Simulation summary

crystal  space group  system  functional  remark  result  experimental value
BiTeCl  P63mc  -  DFT (LDA)  -  effective mass of electrons 0.18 m_e  BiTeCl (P63mc): electron mass 0.191 m_e (doped, in the basal plane, Shubnikov-de Haas oscillations)
YScN2  Cm  -  PET-MAD-S 1.6 (machine-learned potential)  -  formation enthalpy -2.05 eV/atom  -
ZrAsBr  -  two-dimensional structure, -1.2% uniaxial strain in its plane, at right angles to a shortest lattice vector  PBE0@PBE  doubtful  ionisation energy 5.67 eV  -
VSnS4  -  sheet, +1.5% biaxial strain in its plane  DFT (LDA)  -  total magnetic moment per atom 0.06 μB per atom  -